{"compound": "RuSn2Zr6", "space_group": "#189", "method": "r2SCAN", "bulk modulus [GPa]": 115}
{"compound": "LaNi2Zn4", "space_group": "#136", "method": "r2SCAN", "bulk modulus [GPa]": 104}
{"compound": "Mn4NbZr", "space_group": "#12", "method": "r2SCAN", "bulk modulus [GPa]": 93}
{"compound": "Ir2NiRh9", "space_group": "#123", "method": "r2SCAN", "bulk modulus [GPa]": 287}
{"compound": "boron subphosphide", "space_group": "#166", "method": "r2SCAN", "bulk modulus [GPa]": 207, "lab value": "bulk modulus 192 GPa (rhombohedral, alpha-boron related, powder, 300 K, synchrotron X-ray diffraction in diamond anvil cell)"}
{"compound": "Ag2AsS4Sb", "space_group": "#74", "method": "r2SCAN", "bulk modulus [GPa]": 75}
{"compound": "Ga2LaRh2", "space_group": "#139", "method": "r2SCAN", "bulk modulus [GPa]": 109}
{"compound": "SnGeS2", "space_group": "Pmc21", "method": "r²SCAN+rVV10", "bulk modulus [GPa]": 33}